| formula | space group | case | method | remark | maximum zone-center phonon frequency (no LO-TO splitting) [cm⁻¹] | experimental value |
|---|---|---|---|---|---|---|
| Pt₇Ge₂Si₂ | P3m1, no. 156 | - | SevenNet-l3i5 (machine-learned potential) | without LO-TO splitting | 347 | - |
| Na₂TaNbN₄ | C2/m, no. 12 | - | PET-OMat-S (machine-learned potential) | without LO-TO splitting | 665 | - |
| zincblende gallium(III) arsenide | F-43m, no. 216 | - | DFT-LDA | without LO-TO splitting | 272 | highest zone-centre phonon 269.1 cm⁻¹ (polycrystal, 295 K, micro-Raman) |
| GaAlAsSb | P3m1, no. 156 | at a pressure of 0.5 GPa | GGA-PBE | without LO-TO splitting | 314 | - |
| B2 caesium fluoride | - | - | GGA-PBEsol | without LO-TO splitting | 86 | CsF (Fm-3m): highest zone-centre phonon 127 cm⁻¹ (film, far-infrared transmission) |
| GeBiSbTe₄ | I-4m2, no. 119 | - | PET-OMat-S (machine-learned potential) | without LO-TO splitting | 121 | - |
| AlCu₂InO₄ | P-3m1, no. 164 | (0001) biaxial strain, ε = -0.8% | GGA-PBEsol | without LO-TO splitting | 753 | - |
| B₃N₂P | Imm2, no. 44 | [001], [100] shear strain component = +1.5% | GGA-PBE | without LO-TO splitting | 985 | - |
| Ru₂CoCuAl₂ | P4/mmm, no. 123 | - | SevenNet-0 (machine-learned potential) | without LO-TO splitting | 358 | - |
| YOI (yttrium oxide iodide) | P4/nmm, no. 129 | lattice fixed to that of LaOI | PBE+D3(BJ) | without LO-TO splitting | 444 | - |
| In₂NAs | R3m, no. 160 | (0001) biaxial strain, ε∥ = -3%, ε⊥ = 0 | PET-OMat-S (machine-learned potential) | without LO-TO splitting | 470 | - |
| GaBN₂ | R3m, no. 160 | at a pressure of 20 GPa | PET-OMat-S (machine-learned potential) | without LO-TO splitting | 1123 | - |
| ZrTe2 | P-3m1 | - | optB88-vdW | without LO-TO splitting | 209 | - |
| Sb2Te3 | R-3m | - | r2SCAN+D4 | without LO-TO splitting | 173 | highest zone-centre phonon 165 cm⁻¹ (rhombohedral, Raman spectroscopy) |
| ordered PbS₀.₅Se₀.₅ | P4/mmm, no. 123 | +2% [001] uniaxial strain | GGA-PBEsol | without LO-TO splitting | 90 | - |
| GaAl2AsSb2 | Imm2 | at 6 GPa | GGA-PBEsol | without LO-TO splitting | 389 | - |
| hcp palladium | P6₃/mmc, no. 194 | (10-10) biaxial strain, ε = +1% | EAM (force field) | without LO-TO splitting | 196 | - |
| MoSSe | - | two-dimensional structure | GFN1-xTB (tight binding) | without LO-TO splitting | 374 | - |
| cubic niobium(IV) carbide | - | - | GGA-PBE | without LO-TO splitting | 518 | zone-centre TO phonon 17 THz, or 567 cm⁻¹ (zone-centre optical mode, TO and LO not distinguished) |
| ordered In₀.₂₅Ga₀.₇₅Te | P3m1, no. 156 | - | PBE+D3(BJ) | without LO-TO splitting | 277 | - |
| Pb₃Si₇ | I-4m2, no. 119 | - | PET-OMat-S (machine-learned potential) | without LO-TO splitting | 491 | - |
| Ti₂CdPb | Pmmm, no. 47 | (001) biaxial strain, ε = +0.75% | PET-OMAD-S (machine-learned potential) | without LO-TO splitting | 213 | - |
| In₂GaN₂As | Imm2, no. 44 | - | GGA-PBEsol | without LO-TO splitting | 508 | - |
| TaSi | P6₃/mmc, no. 194 | at a pressure of 3 GPa | optB88-vdW | without LO-TO splitting | 458 | - |